First-principles data

r2SCAN run on HfCdCu2O4 (P-3m1) finished: volume = 14 Å³ per atom
AM05 run on paraelectric TaLiO3 finished: volume = 11 Å³ per atom [lab value: TaLiO3 (R3c): volume = 10.56 Å³/atom (diffraction)]
PBEsol run on Ni2Co4Ru (Cm), under biaxial strain of +1.6% in the (010) plane, other dimensions fixed (remark: doubtful) finished: energy relative to the unstrained cell = 8.194 meV/atom
PET-OMat-S (machine-learned potential) run on Cr3SiP (P-421m) finished: volume = 14 Å³ per atom
HSE06@PBE run on GeSi5N8 (F-43m) finished: calculated smallest direct gap = 4.870 eV
MACE-MPA-0 (machine-learned potential) run on Ruddlesden-Popper Ba2SnO4 (I4/mmm), +3% biaxial strain in the (110) plane finished: energy relative to the unstrained cell = 17.03 meV/atom, mean in-plane stress, positive in tension = 4.928 GPa
PET-OMat-S (machine-learned potential) run on NbTaAsP (Imm2), +1.5% (010) biaxial strain finished: energy relative to the unstrained cell = 6.037 meV/atom, mean in-plane stress, positive in tension = 3.737 GPa
PBEsol run on ZrTiO4 (Cmmm), -0.5% biaxial strain in the (001) plane (remark: doubtful: the result may have an error that comes from the set-up or the analysis) finished: mean electron mass = 0.95 electron masses
SevenNet-0 (machine-learned potential) run on Sn2CaBaO6 (P4/mmm) finished: energy of formation = -2.2 eV per atom
PBE run on Ni2CrHo2Si5 (Ibam) finished: volume = 15 Å³ per atom
PBEsol run on SnNiAg2 (Pmm2), +3% (001) biaxial strain finished: volume = 16 Å³ per atom
LDA run on AlAgCo (P3m1) finished: density of states within about 0.2 eV of the Fermi level = 0.831 states/eV per atom, mean Fermi velocity = 3.015 10⁵ m/s, spin polarisation near the Fermi level = -44.37 %, largest spin moment on one atom = 0.984 μB
PBEsol run on AlInN2 (P3m1), -2% (11-20) biaxial strain finished: strain normal to the (11-20) plane = 1.751 %
PBEsol run on PtAg3 (Pm-3m), +1.5% (001) biaxial strain finished: volume = 16 Å³ per atom
MACE-MPA-0 (machine-learned potential) run on Ge2SSe (Pmmn) finished: volume = 22 Å³ per atom
r2SCAN+rVV10 run on WTe2, sheet finished: electron affinity = 3.7 eV
PBEsol run on FeCdC2O6 (R-3) (remark: doubtful) finished: lattice constant c = 15.59 Å, mean distance from the Fe site to its 6 nearest neighbours = 2.111 Å
r2SCAN run on MgGeP2 (R-3m) finished: density of states within about 0.2 eV of the Fermi level = 0.439 states/eV per atom, mean Fermi velocity = 5.704 10⁵ m/s
PBE+U run on NiRbCs2F6 (C2/m) finished: largest spin moment on one atom = 2.330 μB
LDA run on LuAg2 (I4/mmm) (remark: doubtful: it includes the strain energy of another functional's geometry) finished: energy of formation = -0.3 eV per atom
PET-OMAD-S (machine-learned potential) run on Nb3SnPb2O9 (P-3m1) finished: volume = 13 Å³ per atom
PBEsol run on Cu3NbTi2 (P3m1), under 15 GPa finished: lattice constant a = 2.609 Å, lattice constant c = 13.17 Å, density = 8.110 g/cm³, mean distance to the nearest neighbour = 2.560 Å, mean distance from the Nb site to its 12 nearest neighbours = 2.711 Å
HSE06@PBE run on LiOH (P4/nmm), under uniaxial strain of -0.75% in the [100] direction finished: calculated band gap = 6.2 eV
PBE run on Cu2SSe (P3m1) finished: calculated band gap = 0.0 eV